Simulation summary

Pt2Al3 (space group P-3m1), platinum-site silicon, 1 out of 18 | r²SCAN | lattice parameter along the a axis: 4.232 Å | unit-cell parameter c: 5.161 Å | mean dopant–neighbour distance over the 11 closest atoms: 2.746 Å | volumetric strain based on volume per atom: 0.424 %
Y4GeBiSe2 (space group P2/m), bismuth-site tin, 1 out of 4 | r²SCAN | ΔE_sub: 0.38 eV
UV2 (space group Fd-3m), uranium-site lanthanum, 1 out of 8 | r²SCAN | ΔE_sub: 1.53 eV
CdZnTe2 (space group C2), cadmium-site aluminum (site 2 of 3), 1 out of 9 | r²SCAN (remark: doubtful) | ΔE_sub: 1.18 eV
CaYAgAl (space group F-43m), (110) face, thickness t = 5.1 Å | HSE06 | near-Fermi-level density of states (DOS, window half-width ≈ 0.2 eV): 0.729 states/eV per atom
Sc3Ni7B2 (space group C2/m), neutral nitrogen interstitial, pure-element reservoirs, 36-atom supercell | HSE06 (remark: doubtful: it includes the strain energy of another functional's geometry) | formation enthalpy: -0.30 eV
ScNiAl2 (space group Cmcm), (001) surface, 6.6 Å film | PBEsol+DMFT | maximum dynamically screened moment of a d shell in the paramagnetic state: 0.043 Bohr magnetons | highest instantaneous on-site magnetic moment of the d electrons: 0.993 Bohr magnetons | quasiparticle mass renormalisation: 1.053
SnHg3Mg4S6Te2 (space group I4mm) | PET-OMat-S (machine-learned potential) | Voigt–Reuss–Hill shear modulus: 10.96 GPa | aggregate Young's modulus Y (VRH): 30.19 GPa | Γ-point frequency of the computational cell's topmost phonon branch: 345.3 cm^-1 | mixing enthalpy with respect to P4mm Hg2Mg2S3Te and P4mm Sn2Mg2S3Te: 16.78 meV/atom | Poisson's ratio νH in the Hill approximation: 0.378
Ba3In2Bi4, (010)-oriented film, thickness t ≈ 7 Å (ordered-cell indices), Tl substitution at the outermost In sites | r²SCAN | vacuum work function: 3.40 eV
Ti4GaC2S (space group P-6m2), (11-20) face, thickness t = 7.8 Å | r²SCAN | near-Fermi-level density of states (DOS, window half-width ≈ 0.2 eV): 0.579 states/eV per atom
GeSi4O10 (space group F222), neutral germanium on the silicon site, pure-element reservoirs, 30-atom supercell | PBEsol (remark: doubtful: it relaxed to a cell whose proportions differ from the given one's by over 8%) | formation enthalpy: 3.53 eV
Cu2Sb2SeSTe2 (space group P2/m) | OFR2 | electron effective mass m*: 0.10 m0
YNi2CuGa4 (space group R-3m), (10-10) face, thickness t = 3.5 Å | r²SCAN (remark: doubtful: the cells may differ in a second way, such as a distortion that only some of them made, so their differences needn't come from the stated change) | surface energy: 1.49 J/m2
Nb2Pd (space group P4/nmm), palladium-site copper, 1 out of 8 | PBEsol | ΔE_sub: 0.72 eV
YScAgCu (space group P4mm), neutral yttrium on the scandium site, pure-element reservoirs, 32-atom supercell | HSE06 (remark: doubtful: it includes the strain energy of another functional's geometry) | formation enthalpy: 0.13 eV
Sc2Ni6Si (space group C2/m), (100) face, thickness t = 8.3 Å | BEEF-vdW | near-Fermi-level density of states (DOS, window half-width ≈ 0.2 eV): 0.685 states/eV per atom
Au6AgIn2Sb (space group Cm), Sn substituting for In (10-fold site), 1 in 6 | r²SCAN | near-Fermi-level density of states (DOS, window half-width ≈ 0.4 eV): 0.287 states/eV per atom
MgCu2Se2, (11-20)-oriented film, thickness ≈ 8 Å, indices referred to the ordered cell | r²SCAN | computed band gap: 1.16 eV
Li2Sb (space group P-62c), Ga substituting for Sb (11-fold site), 1 in 12 | HSE06 (remark: doubtful: the moment doesn't fit the electron count, so bands are partly filled on this k-mesh) | computed energy gap between occupied and unoccupied states: 0.000 eV | net magnetic moment of the simulation cell (spin only): 1.5 Bohr magnetons | maximum local spin moment: 0.269 Bohr magnetons
W3ReSSe7 (space group Pm) | r²SCAN+rVV10 | near-Fermi-level density of states (DOS, window half-width ≈ 0.4 eV): 0.206 states/eV per atom | spin polarization near EF: 13.10 % | maximum local spin moment: 0.391 Bohr magnetons
MoAl, (100)-oriented film, ≈8 Å thick, Al → Ti substitution at the outermost Al sites | v2-sregTM | vacuum work function: 4.18 eV
VCrB2 (space group Amm2) | LAK | near-Fermi-level density of states (DOS, window half-width ≈ 0.4 eV): 0.479 states/eV per atom
Sr4SbTe2Cl (space group I4/mmm), (100) face, thickness t = 13.0 Å | PBEsol | EA: 2.68 eV
Sr2Ni3 (space group P-3m1) | PBEsol | c33: 50.70 GPa | c44: 5.15 GPa | Poisson's ratio νH in the Hill approximation: 0.298
Fe5O8 (space group C2/m), (110) face, thickness t = 14.3 Å | r²SCAN | surface energy: 0.90 J/m2
Nb2Sn (space group I4/mmm), (001) face, thickness t = 4.5 Å | r²SCAN | near-Fermi-level density of states (DOS, window half-width ≈ 0.2 eV): 1.209 states/eV per atom
Hf4CuGa (space group P4/mcc), (101) surface, 8.1 Å film | PBEsol | surface energy: 1.94 J/m2
InAsF6 (space group R-3), (11-20) surface, 7.6 Å film | PBEsol | surface energy: 0.05 J/m2
Ti2TaMo3 (space group P4mm), (110) face, thickness t = 8.9 Å | HSE06 | computed band gap: 0.00 eV
Cs2AgCuO4 (space group Amm2), (010) face, thickness t = 7.8 Å | PBEsol | ionization potential (IP): 3.77 eV
La2PdCu3Sn4 (space group C222) | r²SCAN | lattice parameter along the a axis: 6.418 Å | lattice parameter b: 6.431 Å | unit-cell parameter c: 10.57 Å
CsAgCl2 (space group Cmcm) | PET-OMat-S (machine-learned potential) | cell volume per atom: 31.5 Å³ per atom [expt.: volume 29.84 Å³/atom (diffraction)]